Within LDA, Bi2 S1 Te2 (space group R3m) is found to have a formation enthalpy of -0.2 eV per atom.
Within PBEsol, Ta2VNb3C6 (tantalum vanadium niobium carbide) (space group C2/m) ((100)-plane biaxial strain: +1.5%) is found to have a volume per atom of 11 Å³/atom.
In the lab, unstrained VB (CrB type, Cmcm) shows a density of 5.44 g/cm³ (pycnometry). Within LDA, vanadium monoboride (VB) (space group Fm-3m) (ε_[110] = -2.25%, uniaxial) is found to have a theoretical density of 5.548 g/cm3, an avg. NN distance r_NN of 2.094 Å, a smallest first-neighbour distance of boron of 2.094 Å, a maximum distance from B to its first-shell neighbors of 2.109 Å and an avg. transverse strain ε_T of 0.657 %.
Nb3WO8 (space group Immm) was studied in PET-OMat-S (machine-learned potential) (remark: without LO-TO splitting), where its highest-frequency Γ mode without LO–TO splitting equals 684 cm^-1.
As measured, BaSi2 (Pnma) has a formation enthalpy of -36.6 kcal/mol (298 K). Within r2SCAN+D4, barium silicide (BaSi2) (space group R-3m) (remark: doubtful: it includes the strain energy of another functional's geometry) is found to have a formation enthalpy of -0.4 eV per atom.
Within LDA, stannous telluride (SnTe) (space group Cmcm) (remark: doubtful) is found to have a density of electronic states g(E) within roughly 0.2 eV on either side of the Fermi level of 0.035 states/eV per atom.
Within GFN1-xTB (tight binding), Al2 As4 Ga3 P1 (space group R3m) is found to have a lowest zone-center optical phonon frequency (negative if imaginary) of 38.58 cm^-1.
When Na2PdC2 (P-3m1) at ambient pressure is measured, the smallest direct gap is 2.09 eV (powder, diffuse reflectance). Na2PdC2 (sodium palladium carbide) (space group P-3m1) (P = 2.5 GPa) was studied in HSE06@PBE, where its calculated direct band gap equals 1.826 eV.
As measured, unstrained Ge (diamond, Fd-3m) has a highest zone-centre phonon of 300.6 cm⁻¹ (Raman). Within PBEsol, 4H-Ge (space group P63/mmc) (-1.5% biaxial strain in the (0001) plane) (remark: without LO-TO splitting) is found to have a highest-frequency Γ mode without LO–TO splitting of 296 cm^-1.
TmNiAs (thulium nickel arsenide) (space group F-43m) was studied in r²SCAN, where its volume per atom equals 18 Å³/atom.
Within SevenNet-l3i5 (machine-learned potential), Nb2CoNiSi2 (niobium cobalt nickel silicide) (space group R-3m) is found to have a volume per atom of 15 Å³/atom.
Within rev-vdW-DF2, a sheet of Na1 Sb1 Se1 Te1 (uniaxial strain ε_xx = -1.2%, x ∥ shortest lattice vector) is found to have a calculated direct band gap of 0.551 eV.
intermetallic NiMn (space group P4/mmm) was studied in PBEsol (remark: doubtful), where its density of electronic states g(E) within roughly 0.4 eV on either side of the Fermi level equals 0.964 states/eV per atom.
Within revPBE, B1 Ga1 N1 Sb1 (space group Pmm2) (P = 3 GPa) (remark: doubtful) is found to have a Fermi velocity averaged over the Fermi surface of 7.863 10⁵ m/s.
Within HSE06, Li2PdH4 (space group I4/mmm) is found to have a calculated direct band gap of 3.224 eV.
Within LDA, ZrTi2O6 (zirconium titanium oxide) (space group C2) is found to have an electron band mass of 1.20 mₑ.
Within PBE, ceria (CeO2) (space group Fm-3m) (remark: doubtful: it includes the strain energy of another functional's geometry) is found to have a ΔE vs. anatase of -123.0 meV/atom.
zinc germanium dinitride (ZnGeN2) (space group R-3m) was studied in vdW-DF2, where its lowest zone-center optical phonon frequency (negative if imaginary) equals 48.20 cm^-1.
Within GFN1-xTB (tight binding), Ga5AlN6 (gallium aluminum nitride) (space group P31m) (+4.5% (0001) biaxial strain, out-of-plane dimension fixed) is found to have a strain energy of 34.38 meV/atom and a mean in-plane stress σ_∥ (positive = tensile) of 8.604 GPa.
Within PET-OMAD-S (machine-learned potential), LiCuIn2Se4 (lithium copper indium selenide) (space group I-4) is found to have a formation enthalpy of -0.6 eV per atom.
Within MACE-MPA-0 (machine-learned potential), C7 Ge1 Si6 (space group R3m) is found to have a volume per atom of 11 Å³/atom.
As1 Cu1 F3 Li4 (space group P6/mmm) was studied in TPSS, where its density of electronic states g(E) within roughly 0.2 eV on either side of the Fermi level equals 0.453 states/eV per atom.
intermetallic AgCuPdAl (space group F-43m) was studied in r²SCAN, where its formation enthalpy equals -0.3 eV per atom.
Within PBE, LaZn2AlAs (lanthanum zinc aluminum arsenide) (space group P4/nmm) is found to have a theoretical density of 5.950 g/cm3, an avg. NN distance r_NN of 2.697 Å, a cell parameter a of 4.567 Å, a c lattice constant of 9.945 Å and an average of the 5 shortest interatomic distances from the Al site of 2.578 Å.
Within SCAN, In2Sc4GaN7 (indium scandium gallium nitride) (space group Imm2) is found to have an electron band mass of 0.39 mₑ.
Within PBE+D3(BJ), S1 Se7 W4 (space group Cm) ((001)-plane biaxial strain: -3%) is found to have a calculated direct band gap of 1.127 eV.
Within PBEsol, AgCuO (space group Cmcm) (+1.5% biaxial strain in the (100) plane) is found to have a m_h* (harmonic average over directions) of 0.877 mₑ, a strain energy of 1.345 meV/atom and a mean in-plane stress σ_∥ (positive = tensile) of 1.217 GPa.
thortveitite-type lutetium disilicate (cell parameters taken from Sc2Si2O7) was studied in PBE (remark: without LO-TO splitting), where its highest-frequency Γ mode without LO–TO splitting equals 1138 cm^-1.
Within r2SCAN+rVV10, Mg3GaAlO6 (magnesium gallium aluminum oxide) (space group R3m) (remark: doubtful) is found to have a m_h* (harmonic average over directions) of 4.091 mₑ.
intermetallic VSn2 (space group Fddd) (ε_[010] = +1.6%, uniaxial) was studied in PBEsol, where its density of electronic states g(E) within roughly 0.4 eV on either side of the Fermi level equals 0.700 states/eV per atom, its strain energy equals 2.287 meV/atom and its longitudinal stress in uniaxial tension (+) or compression (−) equals 2.248 GPa.
Within r²SCAN, InGaSe3 (space group P63/mmc) is found to have a cell parameter a of 4.187 Å, a c lattice constant of 16.40 Å, a theoretical density of 5.622 g/cm3 and an avg. NN distance r_NN of 2.596 Å.
Measurements on unstrained CaF2 (Fm-3m) find a band gap of 12.6 eV. fluorite calcium difluoride (ε_[001] = +0.5%, uniaxial) was studied in PBE+D3(BJ), where its calculated E_gap equals 7.2 eV.